MnNi4 (311) in Cmmm, No. 65
functional: r2SCAN
vacuum work function: 4.47 eV

SrIrO4 in C2/c
functional: r2SCAN
magnetization M: 0.00 μB per atom

AgAsSr in P6_3/mmc, No. 194
functional: r2SCAN
formation energy from the elements: -0.93 eV atom⁻¹

CrNbV in Imma, No. 74
functional: PBEsol+DMFT at 600 K with a fixed double counting, paramagnetic
DMFT gap in the paramagnetic phase: 0.0 eV
DMFT mass enhancement: 1.20
Sommerfeld constant per formula unit calculated within DMFT: 4.2 mJ/(mol K²)
largest unscreened (instantaneous) local moment along one axis within DMFT: 2.00 μB
maximum persistent local magnetic moment along one axis in the paramagnetic state (DMFT): 0.10 μB

AsBe2Ge2P3 in C2, No. 5
functional: HSE06
computed energy gap: 1.48 eV

Hg5Se4Te in P3m1, No. 156
functional: r²SCAN+rVV10
incompressibility: 50 GPa

AlIn3P4 in P-43m, No. 215
functional: HSE06
computed direct gap E_g^dir: 2.01 eV
computed band gap including spin-orbit coupling: 1.98 eV
experimental value: AlIn3P4 (alloy, P63mc): band gap 2.05 eV (nanostructure, 300 K, cathodoluminescence)

O10Sn3Sr4 in Cmce, No. 64
functional: r²SCANh
computed energy gap: 4.40 eV